Task: estimate the DD-r²SCANH result for Mo<sub>2</sub>WSe<sub>6</sub> (space group P-6m2, hexagonal).
Answer: calculated lowest direct band-gap energy E<sub>dir</sub> 1.875 eV

Q: What does HLE17 give for ordered GeSe<sub>0.75</sub>Te<sub>0.25</sub> (space group Pm, monoclinic)?
A: The calculated lowest direct band-gap energy E<sub>dir</sub> is 1.109 eV.

Task: estimate the HSE06 result for MgZnAl4Se8 (space group R3m).
Answer: calculated lowest direct band-gap energy E<sub>dir</sub> 1.714 eV

Q: What does PBEsol give for Al<sub>2</sub>Tl<sub>2</sub>Li<sub>4</sub>Se<sub>3</sub>S<sub>5</sub> (space group P1, triclinic)?
A: The calculated lowest direct band-gap energy E<sub>dir</sub> is 1.751 eV.

Task: estimate the DD-r²SCANH result for NaB<sub>6</sub>C (space group Amm2, orthorhombic) ((001) in-plane biaxial strain of +2%).
Answer: calculated lowest direct band-gap energy E<sub>dir</sub> 2.522 eV

Task: estimate the PBEsol result for SnAl<sub>2</sub>BaO<sub>6</sub> (space group P2<sub>1</sub>/c, monoclinic) (2.5 GPa).
Answer: calculated lowest direct band-gap energy E<sub>dir</sub> 3.052 eV

Task: estimate the HSE06 result for CaF<sub>2</sub> (calcium fluoride) (space group P4<sub>2</sub>/mnm, tetragonal).
Answer: calculated lowest direct band-gap energy E<sub>dir</sub> 8.920 eV and harmonic average of the effective mass of holes over crystal directions 4.562 m0
Experimentally, CaF2 (Fm-3m) has a smallest direct gap of 12.1 eV (far-UV reflectance).

Q: What does M06-SX give for AuRb<sub>2</sub>Br<sub>7</sub> (space group I4/mmm, tetragonal)?
A: The calculated lowest direct band-gap energy E<sub>dir</sub> is 2.636 eV and the harmonic average of the effective mass of holes over crystal directions is 0.766 m0.